| crystal | space group | system | lab value | functional | remark | result |
|---|---|---|---|---|---|---|
| fcc rhenium | - | - | Re (P63/mmc): shear modulus = 179 GPa (polycrystal, 293 K); Re (hcp, P63/mmc): Young's modulus = 460.91 GPa (annealed) | rSCAN | - | density of electronic states g(E) within roughly 0.2 eV on either side of the Fermi level 0.803 states/eV per atom; avg. Fermi velocity vF 7.589 10⁵ m/s; VRH shear modulus G 185.1 GPa; Young's modulus (Voigt–Reuss–Hill average) 480.3 GPa; c11 585.5 GPa; c12 299.3 GPa |
| AlCo2CuO4 | C2/m, No. 12 | under biaxial strain of -2% in the (001) plane | - | DFT (PBE) | - | density of electronic states g(E) within roughly 0.2 eV on either side of the Fermi level 0.338 states/eV per atom; energy relative to the unstrained structure 9.383 meV/atom; ⟨σ∥⟩ (tension positive) -7.242 GPa |
| ε-FeSi-type nickel monosilicide | - | +1% uniaxial strain parallel to [001] | - | DFT (PBE) | - | density of electronic states g(E) within roughly 0.2 eV on either side of the Fermi level 0.347 states/eV per atom; energy relative to the unstrained structure 0.289 meV/atom; longitudinal stress in uniaxial tension (+) or compression (−) 0.848 GPa |
| VO2 | Fm-3m | at 6 GPa | - | WC | - | density of electronic states g(E) within roughly 0.2 eV on either side of the Fermi level 0.638 states/eV per atom; avg. Fermi velocity vF 1.489 10⁵ m/s; spin polarisation near the Fermi level 100 %; highest spin moment of any atom 1.078 Bohr magnetons |
| layered lithium nickel oxide | - | under biaxial strain of +3.6% in the (0001) plane | - | SCAN | - | density of electronic states g(E) within roughly 0.2 eV on either side of the Fermi level 0.499 states/eV per atom; avg. Fermi velocity vF 1.794 10⁵ m/s; spin polarisation near the Fermi level 100 %; highest spin moment of any atom 1.071 Bohr magnetons; energy relative to the unstrained structure 22.77 meV/atom; ⟨σ∥⟩ (tension positive) 12.15 GPa |
| NiCu7 | Fm-3m, No. 225 | - | - | WC | - | density of electronic states g(E) within roughly 0.2 eV on either side of the Fermi level 0.327 states/eV per atom |
| Ga3AsSb2 | P3m1, No. 156 | under biaxial strain of +3% in the (0001) plane | - | MS2 | - | density of electronic states g(E) within roughly 0.2 eV on either side of the Fermi level 0.034 states/eV per atom |
| NiMnCoFe3 | P4mm, No. 99 | - | - | WC | doubtful | density of electronic states g(E) within roughly 0.2 eV on either side of the Fermi level 1.169 states/eV per atom; spin polarisation near the Fermi level 11.81 %; highest spin moment of any atom 2.165 Bohr magnetons |
| MoWN2 | P-3m1, No. 164 | under biaxial strain of +2.4% in the (0001) plane | - | PBE+rVV10L | - | density of electronic states g(E) within roughly 0.2 eV on either side of the Fermi level 0.459 states/eV per atom; avg. Fermi velocity vF 6.950 10⁵ m/s; energy relative to the unstrained structure 22.95 meV/atom; ⟨σ∥⟩ (tension positive) 14.56 GPa |
| Ga2AlNAs2 | P3m1 | - | - | WC | - | density of electronic states g(E) within roughly 0.2 eV on either side of the Fermi level 0.074 states/eV per atom |
| β-FeB | Pnma | - | ordered moment = 1.1 μB (for Fe, 4 K, magnetisation) | DFT-LDA | - | density of electronic states g(E) within roughly 0.2 eV on either side of the Fermi level 0.826 states/eV per atom; spin polarisation near the Fermi level -76.50 %; highest spin moment of any atom 1.123 Bohr magnetons |
| L10 FeNi | P4/mmm, No. 123 | uniaxial [001] strain of +1.5%, laterally clamped | unstrained Fe0.5Ni0.5 (alloy, Fm-3m): ordered moment = 2.6 μB (for Fe, neutron diffraction and magnetometry) | DFT (PBE) | - | density of electronic states g(E) within roughly 0.2 eV on either side of the Fermi level 0.645 states/eV per atom; avg. Fermi velocity vF 4.630 10⁵ m/s; spin polarisation near the Fermi level -46.67 %; highest spin moment of any atom 2.675 Bohr magnetons; energy relative to the unstrained structure 2.096 meV/atom; longitudinal stress in uniaxial tension (+) or compression (−) 4.184 GPa |
| GeIn2S2Te2 | R3m | - | - | DFT-LDA | - | density of electronic states g(E) within roughly 0.2 eV on either side of the Fermi level 0.450 states/eV per atom |
| Mg3CdSeTe3 | P4/mmm, No. 123 | - | - | DFT-LDA | doubtful | density of electronic states g(E) within roughly 0.2 eV on either side of the Fermi level 0.092 states/eV per atom |
| NiAs-type MoN | P63/mmc | +1% biaxial strain in the (0001) plane | - | rSCAN | - | density of electronic states g(E) within roughly 0.2 eV on either side of the Fermi level 0.447 states/eV per atom; avg. Fermi velocity vF 7.205 10⁵ m/s |
| Co2Ru2TiTa | Imm2, No. 44 | under biaxial strain of -1.5% in the (010) plane | - | r2SCAN meta-GGA | - | density of electronic states g(E) within roughly 0.2 eV on either side of the Fermi level 1.153 states/eV per atom; energy relative to the unstrained structure 8.104 meV/atom; ⟨σ∥⟩ (tension positive) -6.155 GPa |